Computed values

Within HSE06, rhombohedral AlGa4N2As3 [R3m] (biaxially strained by +1% in the (0001) plane) is found to have a calculated VBM–CBM gap of 0.0 eV. monoclinic Ga2InAlO6 [Cm] was studied in rVV10, where its V/N equals 12 A^3/atom. Within r2SCAN, CaAuGaAl2 [I4mm] is found to have a formation enthalpy of -0.6 eV atom⁻¹. tetragonal ZnMg5Se [P4/mmm] was studied in PBEsol (remark: without LO-TO splitting), where its highest Γ-point phonon frequency equals 270 cm^-1. Within HSE06+D3, monoclinic BF2 [P21/c] (remark: without LO-TO splitting) is found to have a highest Γ-point phonon frequency of 1421 cm^-1. Within vdW-DF-cx, tetragonal Ag4RuTi3 [P4/mmm] is found to have a N(E) within ~0.2 eV of E_F of 0.821 states/eV per atom, a spin polarization around the Fermi energy of 4.60 % and a largest atomic spin magnetic moment of 0.704 μB. Within LDA, cubic RhSr2 [Fm-3m] is found to have a mean Fermi speed of 3.559 10⁵ m/s, a directionally averaged bare plasma frequency of 3.565 eV and an orientation-averaged ρλ product of 15.25 10⁻¹⁶ Ω m². tetragonal SnGe9 [I-4m2] was studied in PBEsol, where its N(E) within ~0.2 eV of E_F equals 0.042 states/eV per atom, its Hill shear modulus equals 41.33 GPa, its Young's modulus (Voigt–Reuss–Hill average) equals 101.8 GPa, its elastic stiffness constant C11 equals 121.5 GPa, its elastic stiffness constant C12 equals 26.10 GPa and its elastic stiffness constant C13 equals 42.47 GPa. Within r2SCAN+rVV10, monoclinic GeClBr [C2/m] (at a pressure of 1 GPa) is found to have a unit-cell parameter a of 11.81 angstrom, a b-axis lattice constant of 3.868 angstrom, a lattice constant c of 7.224 angstrom, a ρ of 3.846 g/cm3, an average nearest-neighbor distance of 2.479 angstrom and a distance from bromine to the closest atom in its first coordination shell of 2.682 angstrom. Within MS1, orthorhombic Ni2Sc2Si [Immm] is found to have a N(E) within ~0.2 eV of E_F of 0.744 states/eV per atom. monoclinic AgCuV10 [C2/m] was studied in r2SCAN, where its formation enthalpy equals 0.1 eV atom⁻¹. Within SevenNet-l3i5 (machine-learned potential), Li2Te [P4/nmm] is found to have a V/N of 22 A^3/atom. In experiments on Li2Te (Fm-3m), the volume is 22.93 Å³/atom (diffraction). cubic CuMoFr2I6 [Fm-3m] was studied in r2SCAN (remark: not the ground state), where its wavenumber of the lowest-lying optical phonon at the Brillouin zone centre (negative if imaginary) equals -35.80 cm^-1. Within r2SCAN, monoclinic TiMg2GeO6 [C2/m] (fixed Mg2SiGeO6 cell) is found to have an average nearest-neighbor distance of 1.905 angstrom and a mean bond length between the Ti site and its 6 nearest neighbours of 1.917 angstrom. Within PBEsol, tetragonal SnNiAg2 [P4/mmm] (fixed Cu2NiSn cell) is found to have an average nearest-neighbor distance of 2.615 angstrom and a mean bond length between the Ag site and its 12 nearest neighbours of 2.658 angstrom. zinc-blende BeS (biaxially strained by +1% in the (110) plane) was studied in r2SCAN, where its V/N equals 15 A^3/atom. Within LDA, trigonal Ga8P4As3Sb [P3m1] is found to have a calculated VBM–CBM gap of 0.0 eV. monoclinic Cd2Pb2SeTe3 [Pm] was studied in SevenNet-0 (machine-learned potential), where its K_0 equals 25 GPa. orthorhombic PtIrFeV [Pmmm] was studied in MACE-MPA-0 (machine-learned potential), where its formation enthalpy equals -0.4 eV atom⁻¹. orthorhombic AuMgCsS2 [Cmme] was studied in PET-OMat-S (machine-learned potential), where its formation enthalpy equals -1.1 eV atom⁻¹. Within PET-MAD-S 1.6 (machine-learned potential), Zn3Cd3Se2Te4 [P3m1] is found to have an elastic stiffness constant C44 of 14.75 GPa, a Poisson's ratio (Voigt–Reuss–Hill average) of 0.322, a polycrystalline longitudinal sound velocity of 3.474 km/s, a transverse elastic wave velocity in the polycrystal of 1.782 km/s and an elastic Debye temperature θ_D of 191.7 K. tetragonal Ag2MgSiTe4 [I-42m] (biaxially strained by -3% in the (100) plane) was studied in r2SCAN, where its calculated direct band gap equals 0.912 eV. rhombohedral CuSiAsSe [R3m] was studied in PBEsol (remark: without LO-TO splitting), where its highest Γ-point phonon frequency equals 436 cm^-1. Within mBEEF, ScInS2 [P63/mmc] is found to have a calculated VBM–CBM gap of 0.8 eV.